Simulation summary

With r2SCAN+rVV10, we obtain for CsLiO (cesium lithium oxide) (Cmce) a volume per atom of 19.3 A^3/atom. Calculations on Ga2Se5 (C2/m) with vdW-DF-cx yield a volume per atom of 24.2 A^3/atom. Calculations on Sr3SnI2 (strontium tin iodide) (C2/m) with r2SCAN+rVV10 yield a volume per atom of 40.3 A^3/atom. Calculations on Ca2Ni9Zn8 (R-3m) with DFT (r2SCAN) yield a volume per atom of 13.6 A^3/atom. Calculations on CsZr14Ga4Sn2Si8 (Immm) with DFT (r2SCAN) yield a volume per atom of 20.2 A^3/atom. With DFT (r2SCAN), we obtain for Bi4TiS8 (bismuth titanium sulfide) (F-43m) a volume per atom of 28.1 A^3/atom. Calculations on KHf2S4 (potassium hafnium sulfide) (P2_1/m) with DFT (r2SCAN) yield a volume per atom of 25.3 A^3/atom. Calculations on In2Se3 (indium selenide) (R3m) with r2SCAN+rVV10 yield a volume per atom of 27.3 A^3/atom. As measured, it has a volume of 27.25 Å³/atom (diffraction). Calculations on MnNb2O6 (manganese niobium oxide) (P2_1/c) with DFT (r2SCAN) yield a volume per atom of 11.7 A^3/atom. In the lab, MnNb2O6 (Pbcn) shows a volume of 11.73 Å³/atom (diffraction). With r2SCANh, we obtain for Ag4O2N2S (Pc) (NSP calculation) a volume per atom of 15.0 A^3/atom. When Ag4O2N2S (Pna21) is measured, the volume is 14.97 Å³/atom (diffraction). Calculations on K2Au3Si4O8 (Pmmm) with DFT (r2SCAN) yield a volume per atom of 19.3 A^3/atom. With r2SCAN+rVV10, we obtain for Pb15MoS16 (lead molybdenum sulfide) (I4/mmm) a volume per atom of 25.7 A^3/atom. With DFT (PBEsol), we obtain for Cs3Sc8Th3S16 (cesium scandium thorium sulfide) (R-3m) a volume per atom of 23.3 A^3/atom. Calculations on K3Cu2Au11 intermetallic (P2_1/m) with DFT (r2SCAN) yield a volume per atom of 21.0 A^3/atom. Calculations on Fe7Au2Al intermetallic (Pmma) with DFT (r2SCAN) yield a volume per atom of 13.2 A^3/atom. Calculations on Ba6Lu3Cu4InO10Se4 (Cm) with DFT (r2SCAN) yield a volume per atom of 18.2 A^3/atom. Calculations on PbSiO3 (P2/c) with hybrid DFT (HSE06) yield a volume per atom of 15.3 A^3/atom. In experiments on it, the volume is 14.79 Å³/atom (diffraction). Calculations on Sr3In intermetallic (Pnma) with DFT (r2SCAN) yield a volume per atom of 45.0 A^3/atom. Calculations on BaSrCu2TeSeF2 (P4/nmm) with hybrid DFT (HSE06) yield a volume per atom of 20.8 A^3/atom. With r2SCAN+rVV10, we obtain for CsTaNiAs2 (cesium tantalum nickel arsenide) (I-4m2) a volume per atom of 24.3 A^3/atom. With DFT (r2SCAN), we obtain for Bi4Ti9O18 (bismuth titanium oxide) (P-1) a volume per atom of 15.5 A^3/atom. With r2SCAN+rVV10, we obtain for Na4Mg2Sn6B9N9Se16 (P-6m2) a volume per atom of 20.0 A^3/atom. With DFT (r2SCAN), we obtain for MgV2O6 (magnesium vanadium oxide) (C2/m) a volume per atom of 12.9 A^3/atom. In experiments on MgV2O6 (C2/m), the volume is 11.28 Å³/atom (diffraction). Calculations on V3(PO4)2 (R-3m) with r2SCAN+U yield a volume per atom of 10.3 A^3/atom. Calculations on BaB4N5H (P2_1/c) with DFT (r2SCAN) yield a volume per atom of 12.6 A^3/atom. With HSE06+D3, we obtain for MoAs2Se (P-1) a volume per atom of 19.7 A^3/atom. With DFT (r2SCAN), we obtain for V17S32 (C2/m) a volume per atom of 18.0 A^3/atom. Calculations on AgBeAlTe3 (P21) with r2SCAN+rVV10 yield a volume per atom of 27.4 A^3/atom. With DFT (r2SCAN), we obtain for Hf3Ni3Sb4 (I-43d) a volume per atom of 18.5 A^3/atom. With r2SCAN+rVV10, we obtain for Th2CdZnAs2N2 (P2/m) a volume per atom of 19.8 A^3/atom. With hybrid DFT (HSE06), we obtain for Ti7Sn16OsO48 (Cmmm) a volume per atom of 11.5 A^3/atom. Calculations on Ti15S28 (P312) with r2SCAN+D4 yield a volume per atom of 19.7 A^3/atom.